First-principles data

With r²SCAN+U, we obtain for tetragonal Cr2TiO6 (P4_2/mnm, #136) a largest local moment of 1.88 Bohr magnetons, a spontaneous magnetization of 0.53 T, an absolute value of the spin polarization at EF of 100 % and an energy advantage of parallel spin alignment over the best alternative arrangement of 52 meV per magnetic atom.
With HSE06, we obtain for tetragonal La6Mn4P4O7 (P-4m2, #115) a largest local moment of 4.08 Bohr magnetons and a spontaneous magnetization of 0.00 T.
Calculations on cubic Rh2VGa (Fm-3m, #225) with r²SCAN yield a largest local moment of 1.61 Bohr magnetons, a spontaneous magnetization of 0.00 T, an absolute value of the spin polarization at EF of 0.0 % and an energy advantage of parallel spin alignment over the best alternative arrangement of -5 meV per magnetic atom.
With PBE, we obtain for hexagonal Mn2Be3Si (P6_3/mmc, #194) a largest local moment of 1.81 Bohr magnetons, a spontaneous magnetization of 0.72 T, an absolute value of the spin polarization at EF of 32 % and an energy advantage of parallel spin alignment over the best alternative arrangement of 44 meV per magnetic atom.
With r²SCAN+U, we obtain for Ba2CoO4 (P21/c) a largest local moment of 2.94 Bohr magnetons, a spontaneous magnetization of 0.00 T and an energy advantage of parallel spin alignment over the best alternative arrangement of -9 meV per magnetic atom. In experiments on it, the ordered moment is 2.69 μB (monoclinic, single crystal, for Co, 5 K, single-crystal neutron diffraction).
Calculations on trigonal cobaltous bromide (P-3m1, #164) with r²SCAN+U+rVV10 yield a largest local moment of 2.66 Bohr magnetons, a spontaneous magnetization of 0.00 T and an energy advantage of parallel spin alignment over the best alternative arrangement of -2 meV per magnetic atom. Experiment gives it an ordered moment of 2.8 μB (for Co, neutron diffraction).
Calculations on hexagonal BaCrO3 (P6_3/mmc, #194) with r²SCAN+rVV10 (remark: the magnetic order is undecided) yield a largest local moment of 1.67 Bohr magnetons, a spontaneous magnetization of 0.35 T, an absolute value of the spin polarization at EF of 100 % and an energy advantage of parallel spin alignment over the best alternative arrangement of 4 meV per magnetic atom.
Calculations on trigonal LuMnFe (P-3m1, #164) with r²SCAN (remark: the magnetic order is undecided) yield a largest local moment of 3.51 Bohr magnetons, a spontaneous magnetization of 0.00 T, an absolute value of the spin polarization at EF of 5 % and an energy advantage of parallel spin alignment over the best alternative arrangement of -113 meV per magnetic atom.
With PBE, we obtain for Rb5Mn6Sb4As2 (I4/mmm) a largest local moment of 3.61 Bohr magnetons, a spontaneous magnetization of 0.00 T, an absolute value of the spin polarization at EF of 0.0 % and an energy advantage of parallel spin alignment over the best alternative arrangement of -291 meV per magnetic atom.
Calculations on V7O15 (P1) with r²SCAN+U (remark: the magnetic order is undecided) yield a largest local moment of 1.41 Bohr magnetons, a spontaneous magnetization of 0.00 T and an energy advantage of parallel spin alignment over the best alternative arrangement of -4 meV per magnetic atom.
With r²SCAN, we obtain for cubic NaTl2WF6 (Fm-3m, #225) a largest local moment of 1.45 Bohr magnetons, a spontaneous magnetization of 0.22 T and an energy advantage of parallel spin alignment over the best alternative arrangement of 0.0 meV per magnetic atom.
With r²SCAN, we obtain for orthorhombic GdTi3Bi4 (Fmmm, #69) a largest local moment of 7.19 Bohr magnetons, a spontaneous magnetization of 0.44 T, an absolute value of the spin polarization at EF of 5 % and an energy advantage of parallel spin alignment over the best alternative arrangement of 0.0 meV per magnetic atom.
Calculations on tetragonal FeNi (P4/nmm, #129) with r²SCAN yield a largest local moment of 2.99 Bohr magnetons, a spontaneous magnetization of 1.84 T, an absolute value of the spin polarization at EF of 64 % and an energy advantage of parallel spin alignment over the best alternative arrangement of 6 meV per magnetic atom. In experiments on Fe0.5Ni0.5 (alloy, Fm-3m), the ordered moment is 2.54 μB (single crystal, for Fe, 300 K, disordered, neutron scattering). In experiments on FeNi (Fm-3m), the saturation magnetisation is 1.6 T (300 K, saturation flux density, quasi-static).
Calculations on orthorhombic Fe3CrO6 (Cmc2_1, #36) with r²SCAN+U yield a largest local moment of 3.86 Bohr magnetons, a spontaneous magnetization of 0.22 T and an energy advantage of parallel spin alignment over the best alternative arrangement of -166.1 meV per magnetic atom.
Calculations on triclinic NaMn(OH)4 (P-1, #2) with r²SCAN+rVV10 yield a largest local moment of 3.28 Bohr magnetons, a spontaneous magnetization of 0.00 T and an energy advantage of parallel spin alignment over the best alternative arrangement of -4 meV per magnetic atom.
With r²SCAN+U, we obtain for monoclinic RbCr2F6 (P2/m, #10) a largest local moment of 3.07 Bohr magnetons, a spontaneous magnetization of 0.00 T and an energy advantage of parallel spin alignment over the best alternative arrangement of -7 meV per magnetic atom.
Calculations on monoclinic manganic oxide (C2/c, #15) with r²SCAN yield a largest local moment of 3.17 Bohr magnetons and a spontaneous magnetization of 0.00 T. In the lab, Mn2O3 (Pbca) shows an ordered moment of 3.5 μB (for Mn, 2 K, neutron powder diffraction).
Calculations on cubic gadolinium titanate (Fd-3m, #227) with HSE06 yield a largest local moment of 6.83 Bohr magnetons, a spontaneous magnetization of 0.00 T and an energy advantage of parallel spin alignment over the best alternative arrangement of -2 meV per magnetic atom. Measurements on it find an ordered moment of 1.9 μB (pyrochlore, for Gd, 0.25 K, less ordered Gd sublattice (1/4 of sites), 4-k model, neutron diffraction).
With r²SCAN+rVV10, we obtain for monoclinic EuBi2O4 (C2/m, #12) (remark: the magnetic order is undecided) a largest local moment of 6.45 Bohr magnetons, a spontaneous magnetization of 0.63 T, an absolute value of the spin polarization at EF of 75 % and an energy advantage of parallel spin alignment over the best alternative arrangement of 0.0 meV per magnetic atom.
Calculations on rhombohedral CaBiF6 (R-3, #148) with r²SCAN yield a largest local moment of 0.15 Bohr magnetons.
With r²SCAN, we obtain for orthorhombic sodium manganese(III) oxide (Cmmm, #65) a largest local moment of 3.23 Bohr magnetons, a spontaneous magnetization of 0.00 T and an energy advantage of parallel spin alignment over the best alternative arrangement of -88 meV per magnetic atom. As measured, NaMnO2 (C2/m) has an ordered moment of 2.92 μB (for Mn, neutron powder diffraction).
With r²SCAN+U, we obtain for Al3CrO6 (R32) a largest local moment of 2.40 Bohr magnetons, a spontaneous magnetization of 0.00 T and an energy advantage of parallel spin alignment over the best alternative arrangement of -93 meV per magnetic atom.
With r²SCAN+rVV10, we obtain for monoclinic dipotassium hexabromorhenate (P2_1/c, #14) a largest local moment of 1.98 Bohr magnetons, a spontaneous magnetization of 0.00 T and an energy advantage of parallel spin alignment over the best alternative arrangement of -13 meV per magnetic atom.
With r²SCAN, we obtain for Mn2Ir (Pnma) a largest local moment of 3.73 Bohr magnetons, a spontaneous magnetization of 0.00 T, an absolute value of the spin polarization at EF of 0.0 % and an energy advantage of parallel spin alignment over the best alternative arrangement of -368 meV per magnetic atom.